Relaxed structures from a DFT study of Er on Sc's site in Sc2O3 (Ia-3)

They can include metastable forms and reference structures, such as a clean host or a free molecule. Learned potentials proposed many of the starting structures, and made any amorphous part.

A periodic cell (ErO48Sc31, charge +1, net moment 1 μB), relaxed in HSE06 with forces of up to 0.11 eV/Å left:
80
Lattice="0 0 -9.8336 0 9.8336 0 9.8336 0 0" pbc="T T T"
Sc 7.385 2.123 -9.828
O 3.59 1.298 -8.955
O 6.306 3.696 -8.88
O 1.349 6.179 -8.907
O 8.426 8.549 -8.903
O 5.746 6.463 -8.598
O 4.088 8.259 -8.597
O 8.897 1.389 -8.544
O 0.934 3.52 -8.538
O 3.621 3.979 -8.458
O 8.459 5.872 -8.464
O 1.257 8.815 -8.519
O 6.212 0.965 -8.448
Sc 4.927 2.484 -7.726
Sc 9.8 7.362 -7.737
Sc 7.723 0.009 -7.375
Sc 2.101 4.917 -7.377
Er 2.786 9.825 -7.362
Sc 7.061 4.878 -7.317
Sc 9.819 2.467 -7.016
Sc 4.924 7.371 -6.893
O 1.238 0.988 -6.26
O 8.54 3.987 -6.303
O 3.623 5.839 -6.283
O 6.213 8.913 -6.284
O 4 1.464 -6.159
O 5.877 3.532 -6.199
O 0.934 6.312 -6.218
O 8.897 8.459 -6.213
O 8.421 1.303 -5.857
O 1.381 3.643 -5.853
O 6.32 6.202 -5.882
O 3.586 8.508 -5.779
Sc 4.939 0.03 -4.88
Sc 9.811 0.021 -4.898
Sc 2.446 2.137 -4.886
Sc 7.376 2.807 -4.896
Sc 0.005 4.924 -4.911
Sc 4.907 4.897 -4.901
Sc 2.448 7.007 -4.899
Sc 7.391 7.743 -4.913
O 6.312 1.302 -3.956
O 3.527 3.631 -3.966
O 8.439 6.212 -3.985
O 1.382 8.549 -3.997
O 0.938 1.393 -3.604
O 8.894 3.534 -3.626
O 3.978 6.296 -3.624
O 5.866 8.451 -3.626
O 3.626 0.952 -3.508
O 6.203 3.979 -3.521
O 1.286 5.857 -3.53
O 8.541 8.898 -3.53
Sc 4.917 2.461 -2.804
Sc 9.831 7.378 -2.832
Sc 2.106 0.002 -2.461
Sc 7.037 0.011 -2.467
Sc 2.795 4.909 -2.469
Sc 7.722 4.919 -2.465
Sc 9.829 2.459 -2.103
Sc 4.913 7.377 -2.12
O 8.537 0.95 -1.384
O 1.282 3.973 -1.383
O 6.203 5.865 -1.386
O 3.62 8.881 -1.381
O 5.867 1.399 -1.287
O 3.968 3.526 -1.296
O 8.897 6.308 -1.303
O 0.932 8.437 -1.324
O 3.509 6.184 -0.968
O 6.32 8.558 -0.975
O 1.382 1.282 -0.927
O 8.433 3.629 -0.945
Sc 4.879 4.89 -0.051
Sc 7.404 7.063 -0.069
Sc 2.412 7.667 -0.067
Sc 4.959 0.018 -0.049
Sc 2.446 2.807 -0.007
Sc 9.816 4.898 -0.004
Sc 9.814 9.826 -0.021

A periodic cell (ErO48Sc31, charge +2), relaxed in DD-RSH-CAM:
80
Lattice="0 0 -9.8336 0 9.8336 0 9.8336 0 0" pbc="T T T"
O 3.621 1.346 -8.985
O 6.305 3.628 -8.892
O 8.467 8.532 -8.888
O 1.369 6.361 -8.841
O 8.818 1.435 -8.588
O 0.94 3.586 -8.563
O 3.939 8.345 -8.624
O 3.624 4 -8.467
O 5.877 6.294 -8.539
O 6.19 0.932 -8.446
O 8.539 5.843 -8.444
O 0.929 9.349 -7.917
Sc 4.944 2.512 -7.743
Sc 9.723 7.297 -7.638
Er 2.998 0 -7.376
Sc 2.114 4.916 -7.376
Sc 7.016 4.917 -7.376
Sc 7.706 9.832 -7.376
Sc 9.723 2.536 -7.113
Sc 4.944 7.321 -7.008
O 0.928 0.482 -6.835
O 8.538 3.99 -6.308
O 3.623 5.833 -6.285
O 6.189 8.901 -6.305
O 5.877 3.539 -6.213
O 0.94 6.247 -6.189
O 8.818 8.398 -6.163
O 3.939 1.488 -6.128
O 8.468 1.302 -5.864
O 1.369 3.472 -5.911
O 6.304 6.205 -5.859
O 3.622 8.487 -5.767
Sc 7.385 2.807 -4.912
Sc 0.007 4.893 -4.897
Sc 4.949 4.923 -4.911
Sc 2.478 6.999 -4.889
Sc 7.359 7.691 -4.899
Sc 4.962 9.829 -4.853
Sc 9.739 9.763 -4.86
Sc 2.558 2.221 -4.785
O 6.331 1.293 -3.962
O 8.477 6.199 -3.965
O 1.372 8.53 -3.954
O 3.564 3.656 -3.942
O 0.973 1.365 -3.73
O 8.906 3.525 -3.629
O 3.998 6.292 -3.622
O 5.886 8.456 -3.616
O 3.655 0.978 -3.476
O 6.233 3.975 -3.534
O 1.312 5.846 -3.523
O 8.548 8.869 -3.504
Sc 4.971 2.473 -2.777
Sc 0.014 7.35 -2.788
Sc 2.124 0 -2.459
Sc 7.038 0 -2.459
Sc 2.833 4.917 -2.459
Sc 7.741 4.916 -2.459
Sc 0.013 2.483 -2.13
Sc 4.97 7.36 -2.141
O 8.548 0.964 -1.414
O 1.312 3.987 -1.396
O 6.233 5.859 -1.385
O 3.655 8.855 -1.441
O 5.885 1.377 -1.302
O 3.998 3.54 -1.296
O 8.905 6.308 -1.289
O 0.972 8.468 -1.188
O 1.371 1.304 -0.964
O 8.478 3.633 -0.953
O 3.564 6.177 -0.975
O 6.331 8.54 -0.956
Sc 4.962 0.003 -0.065
Sc 9.739 0.07 -0.058
Sc 2.558 7.612 -0.134
Sc 7.358 2.142 -0.019
Sc 2.478 2.834 -0.028
Sc 0.008 4.941 -0.022
Sc 4.949 4.909 -0.007
Sc 7.385 7.026 -0.006

A periodic cell (ErO48Sc31), relaxed in DD-RSH-CAM:
80
Lattice="0 0 -9.8336 0 9.8336 0 9.8336 0 0" pbc="T T T"
O 3.599 1.336 -8.96
O 6.306 3.621 -8.894
O 1.379 6.188 -8.901
O 8.413 8.53 -8.893
O 3.999 8.374 -8.596
O 6.212 0.938 -8.452
O 8.892 1.376 -8.543
O 0.946 3.523 -8.537
O 3.626 3.984 -8.455
O 8.539 5.845 -8.462
O 5.873 6.283 -8.54
O 1.218 8.826 -8.519
Sc 4.935 2.478 -7.734
Sc 9.808 7.356 -7.739
Er 2.78 0 -7.378
Sc 7.722 -0.001 -7.377
Sc 2.109 4.917 -7.377
Sc 7.025 4.918 -7.377
Sc 9.807 2.478 -7.016
Sc 4.936 7.356 -7.022
O 8.538 3.988 -6.294
O 3.626 5.85 -6.299
O 6.211 8.896 -6.302
O 1.219 1.008 -6.236
O 3.999 1.459 -6.16
O 5.873 3.55 -6.216
O 0.946 6.312 -6.218
O 8.893 8.457 -6.212
O 8.413 1.304 -5.862
O 1.379 3.647 -5.854
O 6.305 6.214 -5.86
O 3.6 8.497 -5.795
Sc 4.934 0.014 -4.896
Sc 9.801 0.023 -4.897
Sc 2.446 2.141 -4.886
Sc 7.37 2.821 -4.913
Sc 0.001 4.926 -4.917
Sc 4.918 4.915 -4.918
Sc 2.465 7.014 -4.908
Sc 7.375 7.732 -4.921
O 6.306 1.302 -3.962
O 3.534 3.633 -3.965
O 8.448 6.215 -3.978
O 1.375 8.548 -3.998
O 0.938 1.388 -3.595
O 8.894 3.539 -3.622
O 3.98 6.293 -3.622
O 5.865 8.455 -3.623
O 3.619 0.952 -3.521
O 6.211 3.978 -3.534
O 1.297 5.863 -3.534
O 8.533 8.891 -3.531
Sc 4.919 2.462 -2.806
Sc 9.832 7.375 -2.823
Sc 2.102 0 -2.46
Sc 7.024 0.001 -2.461
Sc 2.814 4.917 -2.46
Sc 7.731 4.916 -2.46
Sc 9.831 2.459 -2.098
Sc 4.918 7.371 -2.116
O 8.533 0.943 -1.389
O 1.297 3.97 -1.388
O 6.211 5.856 -1.388
O 3.619 8.881 -1.4
O 5.865 1.379 -1.299
O 3.979 3.541 -1.3
O 8.893 6.295 -1.3
O 0.937 8.446 -1.326
O 3.534 6.201 -0.956
O 6.305 8.533 -0.96
O 1.375 1.287 -0.923
O 8.448 3.619 -0.942
Sc 7.373 2.101 0
Sc 2.466 2.82 -0.013
Sc 0.002 4.908 -0.005
Sc 4.918 4.918 -0.004
Sc 7.37 7.014 -0.009
Sc 2.446 7.694 -0.036
Sc 4.934 9.822 -0.024
Sc 9.803 9.811 -0.024

A periodic cell (ErO48Sc31, charge +1, net moment 1 μB), relaxed in DD-RSH-CAM:
80
Lattice="0 0 -9.8336 0 9.8336 0 9.8336 0 0" pbc="T T T"
O 3.597 1.327 -8.953
O 6.303 3.701 -8.867
O 1.339 6.186 -8.901
O 8.428 8.546 -8.907
O 5.751 6.486 -8.636
O 4.042 8.323 -8.579
O 8.891 1.386 -8.538
O 0.935 3.526 -8.532
O 3.623 3.989 -8.469
O 8.436 5.873 -8.475
O 1.234 8.819 -8.515
O 6.214 0.972 -8.449
Sc 4.926 2.485 -7.722
Sc 9.793 7.364 -7.734
Er 2.786 0 -7.375
Sc 7.721 0.012 -7.374
Sc 2.1 4.921 -7.377
Sc 7.102 4.83 -7.29
Sc 9.828 2.456 -7.013
Sc 4.892 7.411 -6.918
O 8.556 3.968 -6.283
O 3.618 5.854 -6.285
O 6.208 8.915 -6.28
O 1.231 0.994 -6.239
O 3.996 1.466 -6.157
O 5.892 3.526 -6.191
O 0.931 6.304 -6.219
O 8.885 8.463 -6.217
O 8.423 1.301 -5.855
O 1.384 3.642 -5.854
O 6.314 6.205 -5.941
O 3.584 8.513 -5.771
Sc 4.936 0.029 -4.879
Sc 9.808 0.017 -4.893
Sc 2.446 2.137 -4.881
Sc 7.381 2.793 -4.881
Sc 0.016 4.92 -4.903
Sc 4.908 4.902 -4.911
Sc 2.448 7.008 -4.899
Sc 7.385 7.738 -4.922
O 3.535 3.633 -3.966
O 8.442 6.21 -3.991
O 1.374 8.543 -3.991
O 6.307 1.301 -3.948
O 0.938 1.384 -3.593
O 8.894 3.536 -3.617
O 3.979 6.289 -3.624
O 5.866 8.45 -3.626
O 3.623 0.955 -3.511
O 6.208 3.978 -3.529
O 1.293 5.861 -3.534
O 8.53 8.888 -3.534
Sc 4.919 2.455 -2.807
Sc 0.003 7.383 -2.834
Sc 7.03 0.006 -2.46
Sc 2.795 4.913 -2.47
Sc 7.728 4.911 -2.471
Sc 2.105 9.832 -2.454
Sc 9.83 2.455 -2.099
Sc 4.915 7.374 -2.123
O 8.53 0.95 -1.381
O 1.286 3.971 -1.38
O 6.215 5.863 -1.386
O 3.621 8.873 -1.381
O 5.864 1.39 -1.287
O 3.966 3.526 -1.307
O 8.905 6.298 -1.315
O 0.937 8.443 -1.323
O 3.526 6.184 -0.961
O 6.313 8.545 -0.973
O 1.376 1.287 -0.923
O 8.438 3.624 -0.943
Sc 4.882 4.857 -0.08
Sc 7.441 7.067 -0.102
Sc 4.944 0 -0.026
Sc 7.381 2.115 0.001
Sc 2.444 2.812 -0.005
Sc 9.823 4.896 -0.006
Sc 2.435 7.681 -0.039
Sc 9.813 9.827 -0.021
